DFT results

We ran HSEsol on MgZn3S4 [P3m1] (+3% biaxial strain in the (0001) plane, other dimensions held) and found that its calculated smallest direct gap is 3.229 eV. As measured, Zn0.75Mg0.25S (alloy, P63mc) has a band gap of 3.95 eV (film, 300 K, optical transmission).
When In4GaSb3P2 [Imm2] is calculated with r2SCANh, the calculated smallest direct gap is 0.642 eV.
When cubic strontium titanate (-1.2% uniaxial deformation along [111]) is calculated with GW (G0W0@PBEsol), the calculated smallest direct gap is 3.706 eV. In the lab, unstrained SrTiO3 (cubic perovskite, Pm-3m) shows a smallest direct gap of 3.75 eV.
We ran GGA-PBE on Ag3Br2I [I4/mmm, tetragonal] and found that its calculated smallest direct gap is 2.525 eV.
When Ag2Cu2TeO6 [C2/m, monoclinic] is calculated with GGA-PBEsol, the calculated smallest direct gap is 0.684 eV.
When ordered ScIn0.5Ga0.5O3 [R3, rhombohedral] (-1.5% uniaxial deformation along [11-20]) is calculated with GGA-PBE, the calculated smallest direct gap is 3.286 eV.
When ordered Na0.5Li0.5GeTaO5 [C2, monoclinic] (external pressure of 4 GPa) is calculated with HSE06@PBE, the calculated smallest direct gap is 5.411 eV.
We ran TPSS on ordered GaP0.2As0.8 [R3m, rhombohedral] (ε_biax = +0.5% in the (0001) plane) and found that its calculated smallest direct gap is 0.771 eV. When unstrained GaP0.2As0.8 (alloy, F-43m) is measured, the band gap is 1.62 eV (300 K).